First-principles data

Task: estimate the rigid-ion Morse (force field) result for GeSi3O8 in P3 (-1.2% biaxial strain in the (0001) plane).
Answer: volume 17 Å³/atom

Task: estimate the DFT (PBEsol) result for ScN (scandium mononitride) in P-6m2.
Answer: volume 11 Å³/atom
In experiments on ScN (Fm-3m), the volume is 11.46 Å³/atom (diffraction).

Task: estimate the DFT (PBEsol) result for TiMo in R-3m (at p = 3 GPa).
Answer: volume 15 Å³/atom

Task: estimate the CHGNet 0.3.0 (machine-learned potential) result for CaPbTi₂O₆ in Pmm2 (-2.25% [010] uniaxial strain).
Answer: volume 14 Å³/atom